Calculated properties

Task: estimate the DFT-LDA result for ZnHgTi₂O₆ (R3) (ε_[0001] = -1.2%, uniaxial).
Answer: volume 10.7 Å3/atom

Q: What does MS-B86bl give for ordered In₀.₅Al₀.₅P (C2/m)?
A: The volume is 18.5 Å3/atom.

Q: What does SevenNet-0 (machine-learned potential) give for InGa₂AlSb₄ (R3m)?
A: The volume is 31.7 Å3/atom.

Task: estimate the r²SCAN-L result for Ba₂ScO₃ (Immm).
Answer: volume 18.4 Å3/atom

Task: estimate the MACE-MPA-0 (machine-learned potential) result for Cs₂TlInO₄ (P2/m).
Answer: volume 18.4 Å3/atom

Task: estimate the GGA-PBEsol result for Ni₂Al₃ (I4/mmm).
Answer: volume 12.5 Å3/atom

Task: estimate the r²SCAN result for ZnHf₄InC₂ (P-6m2).
Answer: volume 17.0 Å3/atom

Task: estimate the GGA-PBEsol result for Ba₄Po₃S (Pm-3m).
Answer: volume 41.5 Å3/atom

Task: estimate the GGA-PBEsol result for RbCrS2 (R3m).
Answer: volume 20.8 Å3/atom

Q: What does rMS-RPBEl give for L21 NbNi₂Sn?
A: The volume is 14.5 Å3/atom.
In the lab, it shows a volume of 14.74 Å³/atom (diffraction).

Q: What does r²SCAN+SOC give for ZnPd₂Cu (Fm-3m)?
A: The volume is 13.5 Å3/atom.

Q: What does OFR2 give for MgYAg₂ (Fm-3m)?
A: The volume is 20.5 Å3/atom.